First-principles data

ZnMg3 (P63/mmc) was studied in SevenNet-l3i5 (machine-learned potential), where its heat of formation equals -0.03 eV per atom.
Within MACE-MPA-0 (machine-learned potential), Ge₂ZrTiO₆ (P4mm) is found to have a heat of formation of -2.34 eV per atom.
Within DFT-LDA, V₂TaHfS₈ (P2/m) (remark: doubtful: the cells may be in different spin or electronic states, so their differences needn't come from the stated change) is found to have a heat of formation of -1.11 eV per atom.
As measured, HfO2 (P21/c) has a formation enthalpy of -1145 kJ/mol (298 K, Barin thermochemical tables). HfO2 (P42/nmc) was studied in DFT-LDA, where its heat of formation equals -4.12 eV per atom.
Within WC, ordered AlP₀.₅As₀.₅ (R3m) is found to have a heat of formation of -0.53 eV per atom.
Within GGA-PBEsol, Al₃PN₂ (Cmc2₁) is found to have a heat of formation of -1.08 eV per atom.
Within AM05, ordered CsCl₀.₅Br₀.₅ (P4mm) (remark: doubtful: it includes the strain energy of another functional's geometry) is found to have a heat of formation of -1.83 eV per atom.
Within r2SCAN meta-GGA, ordered Cd₀.₂₅Zn₀.₇₅O (Cm) is found to have a heat of formation of -1.51 eV per atom.
Within PET-OMat-S (machine-learned potential), Zr3Sn3N8 (R3) is found to have a heat of formation of -0.57 eV per atom.
Pb2ZrTiO6 (R3m) was studied in DFT-LDA (remark: doubtful: it includes the strain energy of another functional's geometry), where its heat of formation equals -2.75 eV per atom.
Within GGA-PBE, Al₂GaInSe₆ (R3) is found to have a heat of formation of -0.59 eV per atom.
HfSi₃C₂Ge₂ (P3m1) was studied in DFT-LDA (remark: doubtful: it includes the strain energy of another functional's geometry), where its heat of formation equals 0.14 eV per atom.